First-principles data

We ran r²SCAN on a (11-20)-oriented surface of Ti<sub>4</sub>Co<sub>3</sub> in R-3 and found that its E<sub>surf</sub> is 2.32 J m-2. When YU<sub>2</sub>Ni<sub>9</sub> in R-3m is calculated with r²SCAN, the magnetic moment per atom is 0.00 μB/atom. We ran r²SCAN on Ca<sub>2</sub>Cu<sub>15</sub>Zn<sub>2</sub> in R-3m and found that its shear modulus is 43 GPa and its elastic modulus is 114 GPa. When β-TeO<sub>3</sub> is calculated with rev-vdW-DF2, the ρ is 6.21 g cm⁻³ and the energy relative to competing phases is -16 meV per atom. Measurements on it find a density of 5.07 g/cm³. When Y2GeAs in Cmcm (species: O2) is calculated with r2SCAN+rVV10, the energy released on O<sub>2</sub> uptake is 10.72 eV per molecule and the gravimetric O<sub>2</sub> uptake in the first step is 1.8 %. When CuAl2-type FeGe<sub>2</sub> is calculated with phonons alone in PBEsol, with the spins held in order, at 300 K, the phonon-limited electron mean free path at 300 K is 10.1 nm and the resistivity due to electron-phonon scattering at 300 K is 45.41 μΩ-cm. Measurements on it find a resistivity of 167 μΩ cm (single crystal, along c, 295 K, AC resistance bridge). When a (11-20)-oriented surface of ordered MgTe<sub>0.5</sub>Se<sub>0.5</sub> in R3m is calculated with r²SCAN, the E<sub>surf</sub> is 0.40 J m-2. When Ag<sub>6</sub>CdGa in P4/mmm is calculated with r²SCAN, the shear modulus is 22 GPa and the elastic modulus is 62 GPa. When LiBaSb in P6<sub>3</sub>/mmc is calculated with r2SCAN+rVV10, the ρ is 4.66 g cm⁻³, the energy relative to competing phases is -69 meV per atom and the cohesion energy is 3.36 eV atom⁻¹. When PrNiIn<sub>4</sub> in Cmcm is calculated with r²SCAN, the atomic volume is 22.6 Å³ per atom. We ran r²SCAN on ZnAlPS in Pmn21 and found that its E<sub>f</sub> is -0.87 eV atom⁻¹. We ran r2SCAN+U on CrP<sub>2</sub>O<sub>6</sub> in C2/c and found that its theoretical energy gap is 1.51 eV. We ran HSE on AlSiP in P3m1 and found that its E<sub>f</sub> is -0.44 eV atom⁻¹. When TiW5 in Cmmm is calculated with r²SCAN, the atomic volume is 15.8 Å³ per atom. We ran Boltzmann equation in the hybrid HSE06 on ordered Mg<sub>0.75</sub>Zn<sub>0.25</sub>S in Pmn2<sub>1</sub> (temperature: 300) and found that its orientation-averaged phonon thermal conductivity at 300 K calculated with the HSE06 hybrid functional is 13.81 W m⁻¹ K⁻¹, its lattice thermal conductivity along the least conductive direction at 300 K (BTE, HSE06) is 12.83 W m⁻¹ K⁻¹, its highest-to-lowest directional ratio of lattice thermal conductivity κ<sub>l</sub> at 300 K obtained by solving the BTE with HSE06 is 1.12, its mode-averaged relative phonon linewidth ⟨Γ/ω⟩ (HSE06 + BTE, 300 K) is 0.80 % and its fractional contribution of the wave-like channel to κ<sub>ph</sub> at T = 300 K (BTE, HSE06 force constants) is 1.44 %. When Mn<sub>8</sub>Sn<sub>5</sub> in Pnma is calculated with r2SCAN, at 300 K with vibrations, the vibrationally corrected r²SCAN volume at 300 K is 18.78 Å³ per atom.